Simulation summary

With PBE, we obtain for PrZn2 (space group P6/mmm, #191) a density of 6.70 g/cm³, an energy above competing phases of 17 meV/atom and a states at Fermi level of 1.25 per eV per atom. With r2SCAN, we obtain for Ba2ScRuO6 (space group P4/mmm) a formation energy of -2.66 eV/atom. Calculations on KOH·2H2O (space group P42mc) with r2SCAN+rVV10 yield a net magnetic moment of 0.00 μB/atom. Calculations on CrS2Tl (space group R3m, #160) with r2SCAN+rVV10 yield a density of 6.54 g/cm³, an energy above competing phases of 1 meV/atom and a cohesive energy of 3.92 eV/atom. Calculations on BiCs3F6 (space group Pm-3n, #223) with r2SCAN yield a net magnetic moment of 0.00 μB/atom. With PBE, we obtain for Ba2InS5Sc (space group Cmc21, #36) a net magnetic moment of 0.00 μB/atom. As measured, F2NP (Pnma) has a volume of 15.15 Å³/atom (193 K, diffraction). With PBE, we obtain for F2NP (space group Cmc21, #36) a volume of 18.3 Å³/atom. Calculations on CH3SBr (space group P21, #4) with r2SCAN+D4 yield a density of 2.31 g/cm³ and an energy above competing phases of 91 meV/atom. With r2SCAN, we obtain for AgMg5 (space group I4/mcm, #140) a theoretical band gap of 0.00 eV. Calculations on AgGdMgZn (space group F-43m, #216) with PBE yield a density of 6.93 g/cm³, an energy above competing phases of 1 meV/atom, a cohesive energy of 2.52 eV/atom and a states at Fermi level of 0.53 per eV per atom. Calculations on NaUOsO6 (space group Cm) with r2SCAN yield a volume of 13.6 Å³/atom. Calculations on CoGe2O6Rb (space group P-31m, #162) with r2SCAN+rVV10 yield a formation energy of -1.83 eV/atom. Calculations on brucite-type ferrous hydroxide with r2SCAN+rVV10 yield a net magnetic moment of 0.00 μB/atom. Experiment gives BiCrO3 (C2/c) a band gap of 2.7 eV (approximate value). With PBEsol+DMFT at 600 K, paramagnetic, we obtain for BiCrO3 (space group Pnma) a largest instantaneous local moment along one axis by DMFT of 3.04 μB, a paramagnet's largest lasting local moment along one axis by DMFT of 2.9 μB and a gap of the paramagnet by DMFT of 2.5 eV. With a learned potential, which relaxed it where DFT didn't, we obtain for IrMnNa2O6 (space group R-3, #148) a volume, as a learned potential alone relaxes it of 10.27 Å³ per atom, a formation energy, as a learned potential alone relaxes it of -1.332 eV per atom and an energy above rivals, as a learned potential alone relaxes it of 110 meV per atom. With r2SCAN with spin-orbit coupling, we obtain for Cs3PbO3I (space group P63/m) a spin splitting at the valence edge in r2SCAN of 0.000 meV, a Rashba coefficient of the valence edge in r2SCAN of 0.00 eV Å, a spin splitting at the conduction edge in r2SCAN of 0.000 meV, a Rashba coefficient of the conduction edge in r2SCAN of 0.00 eV Å and a valley splitting of the valence edge in r2SCAN of 0.000 meV. With r2SCAN, we obtain for Li3La3HgTl2 (space group P-62m) a density of 6.99 g/cm³, an energy above competing phases of 24 meV/atom, a cohesive energy of 2.75 eV/atom and a states at Fermi level of 0.97 per eV per atom. With r2SCAN+U, we obtain for LiMoO2 (space group P-1, #2) (without spin polarization) a volume of 9.2 Å³/atom. With r2SCAN, we obtain for Ba4CdIr5 (space group Pmmm, #47) a formation energy of -0.22 eV/atom. Calculations on CrO6Sr2Zr (space group Fm-3m, #225) with r2SCAN+U yield a density of 5.48 g/cm³ and an energy above competing phases of 24 meV/atom. With r2SCAN+U, we obtain for KUO3 (space group Pm-3m) a bulk modulus of 146 GPa. With r2SCAN, we obtain for CoMn2Ni (space group Pm-3m, #221) a volume of 12.0 Å³/atom. Calculations on CdSc2S4 (space group Fd-3m) with r2SCAN+rVV10 yield a net magnetic moment of 0.00 μB/atom. Calculations on KNiO2 (space group C2/m) with r2SCAN+U+rVV10 yield a formation energy of -1.22 eV/atom. With PBE, we obtain for CaSn (space group Pm-3m, #221) a density of 4.55 g/cm³, an energy above competing phases of 68 meV/atom, a cohesive energy of 3.12 eV/atom and a states at Fermi level of 0.49 per eV per atom. Calculations on NbO4Rh (space group P-421m, #113) with r2SCAN yield an electronic permittivity by r2SCAN of 8.74. With a fit to the RPA's screening (on r2SCAN's bands), we obtain for LiInS2 (lithium thioindate) (space group Pna21, #33) an inverse range of the screening of 1.19 Å⁻¹. With r2SCAN+U, we obtain for Co2Cs5O7 (space group P-1, #2) a formation energy of -1.33 eV/atom. With r2SCAN, we obtain for Cu2NiO3 (space group C2/m, #12) a formation energy of -0.83 eV/atom. With r2SCAN, we obtain for GeMn6Pt (space group I422, #97) a net magnetic moment of 0.00 μB/atom. Calculations on CaAg2Zn2 (space group I4/mmm) with r2SCAN yield a formation energy of -0.21 eV/atom. Calculations on Li2CeBeO4 (space group I-42m) with r2SCAN yield a formation energy of -2.76 eV/atom.